| Crystal | Space group | Case | observed | Theory | Remark | Result |
|---|---|---|---|---|---|---|
| HfZr3O8 | Amm2 | +0.5% biaxial strain in the (010) plane | - | DFT-r2SCAN | - | mean atomic volume 11 Å³ per atom |
| Ni3Pb2S2 | R-3m | +2% biaxial strain in the (0001) plane, other dimensions held | - | AM05+U | - | ΔE vs. the undeformed cell 5.247 meV atom⁻¹; mean biaxial stress (tension positive) 2.889 GPa |
| trigonal InNaBr4 | #156 | - | - | PBE+D3(BJ) | - | bulk modulus B0 27 GPa |
| zinc-blende gallium monoarsenide | #216 | - | highest zone-centre phonon 267.5 cm⁻¹ (zone-centre TO phonon) | DFT-r2SCAN | without LO-TO splitting | top zone-centre optical mode 265 cm^-1 |
| tetragonal TaVBa2O6 | #123 | - | - | DFT-PBEsol | - | bulk modulus B0 167 GPa |
| Rb3Sr | Pm-3m | - | - | optB88-vdW | - | DOS within ~0.2 eV of EF 1.057 states/eV per atom; avg. Fermi velocity vF 4.604 10⁵ m/s |
| wurtzite aluminium nitride | - | - | AlN (F-43m): highest zone-centre phonon 646 cm⁻¹ (film, infrared spectroscopic ellipsometry) | PET-MAD-S 1.6+D3(BJ) (machine-learned potential) | without LO-TO splitting | top zone-centre optical mode 741 cm^-1 |
| pyrargyrite (silver orthothioantimonite) | #161 | 0.5 GPa | - | DFT-PBE | - | electron effective mass m* 0.43 m_e |
| GeCrTe3 | - | two-dimensional structure, both in-plane lattice constants changed by +0.8% | - | DFT-PBEsol | - | mean distance to the closest neighbouring atom 2.590 Å; thickness d from the bottommost to the topmost atom 3.370 Å; shortest Cr–neighbor distance in the first coordination shell 2.735 Å; longest Cr bond length in the first coordination shell 2.735 Å |
| ideal β-cristobalite silicon(IV) oxide | - | uniaxial strain ∥ [001]: +3.6%, transverse dimensions constant | - | Vashishta (force field) | - | ΔE vs. the undeformed cell 4.450 meV atom⁻¹; axial stress under uniaxial loading (tensile positive) 2.248 GPa |
| rhombohedral Ge2SSe | #166 | - | - | SevenNet-0 (machine-learned potential) | without LO-TO splitting | top zone-centre optical mode 173 cm^-1 |
| tetragonal barium aluminum tantalate (Ba2AlTaO6) | #123 | +1% isotropic strain within the (001) plane | - | DFT-PBEsol | doubtful | orientationally averaged electronic relative permittivity εr,∞ 4.997 |
| corundum (aluminum(III) oxide) | - | 15 GPa | Al2O3 (R-3c) at ambient pressure: volume 8.47 Å³/atom (diffraction) | PET-MAD-S 1.6 (machine-learned potential) | - | mean atomic volume 8 Å³ per atom |
| trigonal MoWTaP3 | #156 | under uniaxial strain of +4.5% in the [0001] direction | - | DFT (LDA) | - | unit-cell parameter a 3.164 Å; lattice constant c 10.06 Å; density ρ 10.54 g/cc; mean distance to the closest neighbouring atom 2.468 Å; shortest W–neighbor distance in the first coordination shell 2.454 Å; longest W bond length in the first coordination shell 2.463 Å |
| trigonal Al2Hf4CN | #164 | - | - | DFT (LDA) | - | DOS within ~0.2 eV of EF 0.357 states/eV per atom |
| tetragonal Ni2BaGe2 | #139 | - | - | DFT-PBEsol | - | DOS within ~0.2 eV of EF 0.628 states/eV per atom |
| corundum-type V2O3 | R-3c | no spin | V2O3 (R-3c): density 4.87 g/cm³ (293 K); V2O3 (corundum, R-3c): a = 4.949 Å | DFT-PBE | - | unit-cell parameter a 4.811 Å; lattice constant c 14.38 Å; density ρ 5.179 g/cc; mean distance to the closest neighbouring atom 1.959 Å |
| monoclinic YLiO2 | #14 | -2.4% isotropic strain within the (001) plane | - | DFT-PBE | - | electron effective mass m* 0.49 m_e |
| HfZr2N3 | P-3m1 | - | - | DFT-PBEsol | - | mean atomic volume 12 Å³ per atom |
| trigonal Mg2CaSb2 | #164 | +2.4% isotropic strain within the (10-10) plane | - | DFT-PBE | - | ΔE vs. the undeformed cell 7.589 meV atom⁻¹; mean biaxial stress (tension positive) 1.712 GPa |
| tetragonal Nb2SnBaO6 | #123 | - | - | DFT-PBEsol | - | mean atomic volume 13 Å³ per atom |
| HfWN2 | P-6m2 | - | - | DFT-PBEsol | - | wavenumber of the lowest-lying optical phonon at the Brillouin zone centre (negative if imaginary) 101.0 cm^-1 |
| tetragonal Ti2AuLaO6 | #123 | - | - | DFT-PBE | - | wavenumber of the lowest-lying optical phonon at the Brillouin zone centre (negative if imaginary) -78.26 cm^-1 |
| IrCuAl2 | P4/mmm | -1% biaxial strain in the (100) plane | - | DFT-PBEsol | - | DOS within ~0.2 eV of EF 0.290 states/eV per atom |